Crystal; Space group; Case; Functional; Remark; Result; experimental value
BeCdSi2P4; I-4; -; r2SCAN+rVV10; -; "density 3.34 g/cm³; energy above competing phases 46 meV/atom; cohesive energy 3.95 eV/atom"; -
Cr2Ba3S6; R-3c; -; HSE06; -; theoretical band gap 2.11 eV; -
Sc5NbRu6; P-3m1; -; r2SCAN; -; "root-mean-square Fermi velocity 5.67 10⁵ m/s; plasma frequency along a 5.20 eV; plasma frequency along b 5.20 eV; plasma frequency along c 5.70 eV"; -
MoLa6O12; R-3; -; r2SCAN; -; theoretical band gap 2.78 eV; -
Ag2HgCl5; C2/c; -; r2SCAN+rVV10; -; "shear modulus 6 GPa; Young's modulus 16 GPa"; -
MnYSi; P4/nmm; -; r2SCAN; -; formation energy -0.67 eV per atom; -
Ga5AgS8; P-4; -; HSE06; -; formation energy -0.72 eV per atom; -
half-Heusler RuNbSb; F-43m; -; an independent-particle absorption spectrum (r2SCAN, shifted to HSE06's gap); -; "limiting solar efficiency of a film 50 nm thick 4.5 %; theoretical height of the onset of absorption above the band gap 1.32 eV"; -
Ge2MoO6; C2/c; -; r2SCAN+U+rVV10; -; formation energy -1.84 eV per atom; -
InY4N3; P6_3/mmc; (21-30) slab; r2SCAN; -; surface energy 1.46 J/m²; -
monocalcium gallate; P2_1; (100) slab; r2SCAN+rVV10; perhaps lowered by a distortion; surface energy 1.47 J/m²; -
RuPr3Ge2; Pnma; -; r2SCAN+rVV10; -; volume 25.4 Å³ per atom; -
2H-carborundum; P6_3mc; -; a calculation of effective masses (r2SCAN on HSE06's structure, without spin-orbit coupling); or more; "electrons' least distance to the next band, among the states near their edge 5.00 eV; electrons' distance to the next band at their edge 5.00 eV"; -
rock salt barium monotelluride; Fm-3m; -; HSE06; -; theoretical band gap 2.33 eV; -
BeZnSn2As4; I-4; -; r2SCAN; -; lattice thermal conductivity in its best direction at 300 K by the Boltzmann equation in r2SCAN 19.27 W/(m K); -
In6S7; P21/m; -; PBEsol-1/2; -; excess of the least direct gap over the band gap in PBEsol-1/2 0.07 eV; -
calcite-type aluminium orthoborate; -; (10-14) slab; r2SCAN+rVV10; -; ionization energy 7.85 eV; -
AuGd; Cmcm; (101) slab; r2SCAN; -; surface energy 1.02 J/m²; -
Sn3FeMn2; Cmmm; -; r2SCAN; -; volume 19.3 Å³ per atom; -
Pt6TaSc; P4/mmm; -; r2SCAN; -; volume 15.7 Å³ per atom; -
VCu3Ba2S6; C2/c; -; BSE on r2SCAN; -; "linear dichroism of the S K edge 0.08 Mb; depth of the S K edge's first peak under the conduction band by the Bethe-Salpeter equation 0.7 eV"; -
InMg2N; P6_3/mmc; -; r2SCAN; -; "shear modulus 24 GPa; Young's modulus 65 GPa"; -
Al2Co3Si; P4/mmm; -; r2SCAN; -; magnetic moment 0.24 μB per atom; -
CuTi2Si4; Cmcm; -; r2SCAN; -; volume 13.8 Å³ per atom; -
SnPd2Se3; P-3m1; (10-11) slab; r2SCAN; -; surface energy 0.43 J/m²; -
Au3Sr2As; Fmmm; wavelength: 1550, thickness: 10; PBEsol; -; "yellowness b* 10; chroma C* 10; share of sunlight that a flat surface absorbs 48 %; transmittance of daylight through a film 10 nm thick 35 %; width of the hyperbolic range of photon energy 0.00 eV; contrast of the reflectance between polarisations at 1550 nm 30 points"; -
InPdSc; P-62m; -; r2SCAN; -; theoretical band gap 0.00 eV; -
Sc2GeO5; C2/c; -; r2SCAN; without LO-TO splitting; highest zone-center phonon 848 cm⁻¹; -
YMg2In3; P4/mmm; -; r2SCAN; -; formation energy -0.35 eV per atom; -
Zn3TeSe2; Cc; -; HSEsol; -; magnetic moment 0.00 μB per atom; -
Fe2TlNa3O6; C2/m; -; Boltzmann equation in the hybrid HSE06; -; "share of the lattice thermal conductivity that is tunnelling between modes at 300 K by the Boltzmann equation in HSE06 12.87 %; mean width of the phonons, as a share of their frequency, at 300 K by the Boltzmann equation in HSE06 4.32 %"; -
strontium copper tellurate; I4/m; -; HSE06; -; "highest vibration at Γ, without the longitudinal shift, in HSE06 761 cm⁻¹; scattering efficiency of the strongest Raman line above 50 cm⁻¹ in HSE06 364.3 10⁻⁹ per cm and steradian; scattering efficiency of all the Raman lines above 50 cm⁻¹, longitudinal ones aside, in HSE06 591.7 10⁻⁹ per cm and steradian; share of the strongest Raman line in the spectrum's area, in HSE06 62 %; frequency of the strongest Raman line in HSE06 761 cm⁻¹"; highest zone-centre phonon = 750.6 cm⁻¹ (polycrystal, 295 K, Raman)